Sr3Li4Si2N6 (space group C2/m) was studied in r2SCAN meta-GGA, where its magnetization M equals 0.00 μ_B/atom.

InAu3Ag3 (space group P6_3/m) was studied in r2SCAN meta-GGA, where its magnetization M equals 0.00 μ_B/atom.

Within HSE06 hybrid DFT, Al2V4O9 (space group P-3c1) (remark: the magnetic order is undecided) is found to have a magnetization M of 0.00 μ_B/atom.

Al8Mn4Pr (space group I4/mmm) was studied in r2SCAN meta-GGA (remark: 4f moments left out), where its magnetization M equals 0.00 μ_B/atom.

K2GeSe3 (space group P-1) was studied in r2SCAN meta-GGA, where its magnetization M equals 0.00 μ_B/atom.

YU2O6 (space group Immm) was studied in r2SCAN meta-GGA (remark: the magnetic order is undecided), where its magnetization M equals 0.33 μ_B/atom.

Within r²SCAN+rVV10, BiAgSCl2 (space group Cmcm) is found to have a magnetization M of 0.00 μ_B/atom.

CoMgAs2O7 (space group C2) was studied in r²SCAN+U, where its magnetization M equals 0.00 μ_B/atom.

Ag2SiTe3 (space group Imm2) was studied in r²SCAN+rVV10, where its magnetization M equals 0.00 μ_B/atom.

Within r²SCAN+D4, Ge5Te6 (space group R-3m) is found to have a magnetization M of 0.00 μ_B/atom.

Within r2SCAN meta-GGA, calcium orthovanadate (space group C2/m) is found to have a magnetization M of 0.00 μ_B/atom.

As measured, MnNi2Sb (Fm-3m) has a saturation moment per atom of 0.925 μB (low-temperature magnetization). Heusler MnNi2Sb was studied in r2SCAN meta-GGA, where its magnetization M equals 1.08 μ_B/atom.

NiGeO2 (space group P21) was studied in r²SCAN+U, where its magnetization M equals 0.00 μ_B/atom.

AlZn2CuS4 (space group I-4) was studied in r2SCAN meta-GGA, where its magnetization M equals 0.00 μ_B/atom.

CuCo4Ti3 (space group R-3m) was studied in DFT (PBEsol), where its magnetization M equals 0.00 μ_B/atom.

Ag2SrGeS4 (space group Ama2) was studied in r2SCAN meta-GGA, where its magnetization M equals 0.00 μ_B/atom.

Within r2SCAN meta-GGA, Sc3N2 (space group R-3m) is found to have a magnetization M of 0.00 μ_B/atom.

Zn3Ni2Sc3 (space group Cmcm) was studied in r2SCAN meta-GGA, where its magnetization M equals 0.00 μ_B/atom.

GaAgTeS (space group I2_12_12_1) was studied in r²SCAN+rVV10, where its magnetization M equals 0.00 μ_B/atom.

Within r2SCAN meta-GGA, GaMn6ScGe5 (space group P-6m2) is found to have a magnetization M of 0.00 μ_B/atom.

PbS3 (space group P2_1/m) was studied in r²SCAN+rVV10, where its magnetization M equals 0.00 μ_B/atom.

Within r2SCAN meta-GGA, Al2MgTe4 (space group I-4) is found to have a magnetization M of 0.00 μ_B/atom.

Within r²SCAN+rVV10, In3Se (space group R-3m) is found to have a magnetization M of 0.00 μ_B/atom.

Within HSE06 hybrid DFT, Magnéli phase V7O13 is found to have a magnetization M of 0.45 μ_B/atom.